Calculated properties

* Fe₃SnGe (space group No. 160), -2.25% biaxial strain in the (0001) plane, other dimensions held: PBE calculated band gap Eg 0.00 eV
* Sc2YInO6 (space group R3): GW (G0W0@PBE) calculated band gap Eg 5.17 eV
* Rb2PdC2 (space group P-3m1): r2SCAN calculated band gap Eg 1.68 eV [expt.: optical gap = 2.77 eV (at the absorption edge's inflection point, at an unstated temperature, by diffuse reflectance, on a powder)]
* Ga3AlSb4 (space group Amm2), +2% uniaxial strain along [010], other dimensions held: LDA (remark: doubtful: the gap is so narrow that the bands may be crossed or inverted) calculated band gap Eg 0.09 eV
* Ge₅SSe₂Te₂ (space group No. 1), Cm order with 40% unlike pairs: LDA calculated band gap Eg 0.00 eV
* ZrS₂, 2D sheet, +1% biaxial strain in its plane: HSE06@PBE calculated band gap Eg 2.33 eV
* WSSe, 2D sheet: PBE calculated band gap Eg 1.70 eV
* W₄SSe₇ (space group No. 8), +3% uniaxial strain along [100], other dimensions held: r2SCAN+rVV10 calculated band gap Eg 1.21 eV
* Sr2HfZrO6 (space group P4/m): r2SCANh calculated band gap Eg 4.81 eV
* NaGa₄ (space group No. 139), -3.6% biaxial strain in the (001) plane, other dimensions held: r2SCAN calculated band gap Eg 0.00 eV
* 1T-SnSe2 (space group P-3m1): LDA calculated band gap Eg 0.16 eV [expt.: band gap = 1.0 eV]
* MgTe (space group F-43m): GW (G0W0@LDA) calculated band gap Eg 3.59 eV [expt.: band gap = 3.6 eV]
* Na₃Y₃Se₅S (space group No. 8), at 4 GPa: PBEsol calculated band gap Eg 1.58 eV
* TaWMo₄P₆ (space group No. 25), -1.6% biaxial strain in the (010) plane: PBEsol calculated band gap Eg 0.00 eV
* alpha-GaAsO₄: PBE calculated band gap Eg 3.33 eV
* rock salt ZnO, +2% biaxial strain in the (111) plane, other dimensions held: GW (G0W0@LDA) calculated band gap Eg 1.99 eV [expt.: unstrained ZnO (hexagonal): band gap = 3.2 eV (300 K, direct)]